Calculated properties

## β-InSe, +1.6% equibiaxial strain in (0001), other strain components zero
PBE+D3(BJ) results
remark: doubtful: the gap is so narrow that the bands may be crossed or inverted
calculated smallest direct gap: 0.129 eV
experimental value: InSe (P63/mmc): band gap 1.34 eV (as the energy of the lowest free exciton, at 17 K, by optical absorption, on a single crystal)

## ordered Hf₀.₅Zr₀.₅Se₂ (No. 12), +1.5% equibiaxial strain in (100), other strain components zero
HSE06@PBE results
remark: doubtful: the step to a band edge, which was taken from another method's bands, may not hold here
calculated smallest direct gap: 1.075 eV

## FeSi-type OsSi (P213), +2% biaxial strain in the (111) plane, other dimensions held
r²SCAN results
calculated smallest direct gap: 0.633 eV
experimental value: unstrained OsSi (cubic FeSi type, P213): band gap 0.34 eV (300 K)

## ordered Hg₀.₂₅Cd₀.₇₅S₀.₅Se₀.₅ (No. 156), -1% biaxial strain parallel to (0001)
PBEsol results
calculated smallest direct gap: 0.170 eV

## InGaBN₃ (No. 156)
B3LYP results
calculated smallest direct gap: 2.253 eV

## NiAs-type MnSe, -2% biaxial strain parallel to (0001)
PBE0 results
remark: doubtful: the step to a band edge, which was taken from another method's bands, may not hold here
calculated smallest direct gap: 3.168 eV
experimental value: MnSe (F-43m): band gap 3.4 eV (film)

## LaZn₂SbO₆ (No. 148)
HSE06@PBE results
calculated smallest direct gap: 4.653 eV

## ScBiSTe₂, sheet
HSE06 results
calculated smallest direct gap: 1.410 eV

## ordered Si₀.₅Sn₀.₅ (No. 186)
HSE06 results
calculated smallest direct gap: 0.689 eV

## ordered Mg₀.₅Hg₀.₅Se₀.₇₅Te₀.₂₅ (No. 156)
PBE0 results
calculated smallest direct gap: 1.440 eV

## ordered Mg₀.₅Cd₀.₅Cl₂, sheet, biaxial in-plane strain ε = -0.75%
HSE06@PBE results
calculated smallest direct gap: 5.793 eV

## Hf₂LaKO₆ (No. 38), at 4 gigapascals
PBE0@PBE results
calculated smallest direct gap: 6.300 eV

## ordered PbS₀.₂₅Se₀.₂₅Te₀.₅ (No. 25)
HSE06 results
calculated smallest direct gap: 0.868 eV

## WMoO4 (P-6m2)
HSE06@PBE results
calculated smallest direct gap: 2.048 eV

## ZnBaOSe (No. 6), +3% biaxial strain parallel to (001)
HSE03 results
calculated smallest direct gap: 1.895 eV

## BPO₄ (No. 23), under uniaxial strain of -1.5% in the [100] direction
rSCAN results
calculated smallest direct gap: 7.077 eV

## ordered ZrSn₀.₅Si₀.₅O₄ (No. 119)
PBE results
calculated smallest direct gap: 3.402 eV

## ordered Ga₀.₃₇₅Al₀.₆₂₅N (No. 8), -1.5% equibiaxial strain in (001), other strain components zero
MS2 results
calculated smallest direct gap: 3.719 eV

## SnSe, sheet
HSE06 results
calculated smallest direct gap: 1.185 eV

## ZnMg₂O₃ (No. 139), uniaxial [100] strain of +1.6%, laterally clamped
LDA (VWN) results
calculated smallest direct gap: 3.162 eV

## ordered CsPbCl₁.₅Br₁.₅ (No. 115)
HSE06 results
calculated smallest direct gap: 2.367 eV
experimental value: CsPbCl1.5Br1.5 (alloy, Pnma): band gap 2.72 eV

## ordered Ga₀.₅Al₀.₅As (No. 156)
GW (G0W0@LDA) results
calculated smallest direct gap: 1.032 eV

## orthorhombic perovskite TiBaO₃
r²SCAN results
calculated smallest direct gap: 3.415 eV
experimental value: TiBaO3 (tetragonal, P4mm): smallest direct gap 3.13 eV (single crystal, 298 K, from k^2 extrapolation, optical absorption edge)

## B₂NAs (No. 187)
LDA results
calculated smallest direct gap: 0.370 eV